According to optB88-vdW, Bi4SeTe5 (R-3m) has a calculated minimum direct band gap of 0.283 eV. According to HSE06@PBE, orthorhombic indium gallium aluminum phosphide InGa2AlP4 (Amm2) has a calculated minimum direct band gap of 2.141 eV. At the HSE06 level, hexagonal CuBr (cuprous bromide) (P63mc) (cell parameters taken from CuCl) shows a calculated minimum direct band gap of 2.412 eV. Experiment gives unstrained CuBr (cubic, F-43m) a band gap of 2.94 eV (293 K). According to HSE06, rocksalt aluminum nitride (P = 3 GPa) has a calculated minimum direct band gap of 7.088 eV. In experiments on AlN (F-43m), the smallest direct gap is 5.93 eV (film, spectroscopic ellipsometry). At the HSE06@PBE level, hexagonal cadmium zinc selenide CdZnSe2 (P63mc) ((0001) plane strained biaxially by +3%, remaining dimensions unchanged) shows a calculated minimum direct band gap of 1.498 eV. Experiment gives unstrained CdZnSe2 (alloy, F-43m) a band gap of 2.1 eV (experimental value quoted from Adachi's 2009 compilation). According to MS2, AgAuSe (Cmcm) (on the lattice of AgAuS) (remark: doubtful: the gap is so narrow that the bands may be crossed or inverted) has a calculated minimum direct band gap of 0.045 eV. At the GW (G₀W₀@PBE) level, WMoO4 (P-6m2) (-3% biaxial strain in the (0001) plane, other dimensions held) shows a calculated minimum direct band gap of 2.251 eV. According to LDA, wurtzite SiGe (P63mc) has a calculated minimum direct band gap of 0.593 eV.